[HSE06@PBE] Ga2TeSe in R3m, -2.4% biaxial strain in the (0001) plane: theoretical band gap = 1.37 eV [observed: GaTe0.5Se0.5 (alloy, monoclinic, C2/m): band gap 1.8 eV (nanostructure, photoluminescence)]
[HSE06@PBE] zinc-blende GaP in F-43m, -2% biaxial strain in the (001) plane: theoretical band gap = 2.09 eV [observed: unstrained GaP (F-43m): band gap 2.27 eV]